Simulation summary

| Formula | Space group | Case | Theory | Remark | Result | measured |
|---|---|---|---|---|---|---|
| rhombohedral In3Al2P3As2 | R3m, No. 160 | under biaxial strain of -1.2% in the (0001) plane | N12 | - | electron band mass 0.08 m0 | - |
| orthorhombic U2CoPtGa | Pmc21, No. 26 | - | PBEsol | - | formation energy -0.32 eV/atom | - |
| CoPdNi | Imm2 | - | EAM (force field) | without LO-TO splitting | highest-frequency Γ mode without LO–TO splitting 245 cm-1 | - |
| tetragonal KMg4PAs2 | P4/mmm, No. 123 | under an applied pressure of 3 GPa | PBEsol | doubtful | electron band mass 0.29 m0 | - |
| tetragonal CaLaCo4As4 | P4/mmm, No. 123 | - | PBEsol+SOC | - | density of states N(E) averaged over approximately EF ± 0.2 eV 0.595 states/eV per atom; largest single-site spin moment (m_max) 0.724 μ_B; maximum absolute local orbital moment 0.043 μ_B | - |
| monoclinic ordered Sn0.25Si0.75O2 | C2, No. 5 | - | PBEsol | - | electron band mass 0.75 m0 | - |
| hexagonal CuZnAs | P63mc, No. 186 | - | r2SCAN | - | density of states N(E) averaged over approximately EF ± 0.2 eV 0.050 states/eV per atom; polycrystalline shear modulus in the Voigt-Reuss-Hill approximation 30.00 GPa; VRH Young's modulus 80.07 GPa; stiffness matrix element C11 158.4 GPa; stiffness matrix element C12 88.82 GPa; stiffness matrix element C13 40.28 GPa | - |
| tetragonal ordered Mg0.4Hg0.6Te | I-4m2, No. 119 | - | LDA | - | formation energy -0.39 eV/atom | - |
| monoclinic KBrCl6 | C2/m, No. 12 | [100], [010] shear strain component = +3% | r2SCAN | - | calculated direct band gap 2.317 eV | - |
| monoclinic NbSeBr2 | C2, No. 5 | - | HSE06+D3 | - | calculated Eg 1.71 eV | - |
| tetragonal NpSbSe | P4/nmm, No. 129 | - | LDA | - | density of states N(E) averaged over approximately EF ± 0.2 eV 2.363 states/eV per atom; DOS spin polarization near EF 85.63 %; largest single-site spin moment (m_max) 3.673 μ_B | - |
| hexagonal BaFe4O7 | P63/m, No. 176 | [1-100] axis strained uniaxially by +2.25% | PBEsol | not the ground state; doubtful | average volume per atom 12.2 Å^3/atom | unstrained BaFe4O7 (P63/m): volume 13.27 Å³/atom (diffraction) |